DFT results

Crystal; Space group; experiment; Theory; Remark; Cell volume per atom [Å³/atom]
RbTlZn2Sb2; P-3m1; -; PBEsol; -; 30
PrMnSi; P4/nmm; -; r2SCAN; doubtful; 22
NbW; Amm2; -; PBEsol; -; 16
HfPtSi; P2_1/m; HfPtSi (Pnma): volume = 15.91 Å³/atom (diffraction); PBEsol; -; 16
LaInO3; Imma; LaInO3 (Pnma): volume = 13.97 Å³/atom (295 K, diffraction); SevenNet-l3i5 (machine-learned potential); -; 15
Sr2SiO4; Fddd; -; HSE06; -; 15
NiRe2O8; P-3m1; -; r²SCAN+rVV10; -; 15
Ta2WAl; P4/mmm; -; HSE06; -; 17
RuCoPbO6; P312; -; CHGNet 0.3.0 (machine-learned potential); -; 13
BaRh2In; R-3m; -; PBEsol; -; 25
IrCu2In3; C2/m; -; HSE06; -; 17
Mg3Zn2SSe4; C2; -; PET-MAD-S 1.6 (machine-learned potential); -; 24
Ba4Cu4Co2O4Se3S; Amm2; -; PET-OMat-S (machine-learned potential); doubtful: it relaxed to a cell whose proportions differ from the given one's by over 8%; 19
CsNaTlSb; R3m; -; r2SCAN; -; 40
ScIn3GaN5; R3m; -; HSE06; -; 14
Ru2AgCu3; Amm2; -; PET-OMat-S (machine-learned potential); -; 14
Pd9Sn2Pb; P-3m1; -; MACE-MPA-0 (machine-learned potential); -; 17
CaSnHgO2Cl2; Cm; -; HSE06; -; 21
Pd6Pt2ZnCd3; I4mm; -; PBEsol; -; 15
TiSe2; Fd-3m; TiSe2 (P-3m1): volume = 21.80 Å³/atom (diffraction); PET-MAD-S 1.6+D3(BJ) (machine-learned potential); -; 21
ZnBi2O4; C2/m; -; r²SCAN+rVV10; -; 15
BaZnO2; Pna2_1; BaZnO2 (P3121): volume = 16.84 Å³/atom (diffraction); SevenNet-l3i5 (machine-learned potential); -; 18
perovskite SrHfS3; Pnma; -; PBEsol; -; 23
Ag2ZnIn2S5; Cm; -; PBEsol; -; 23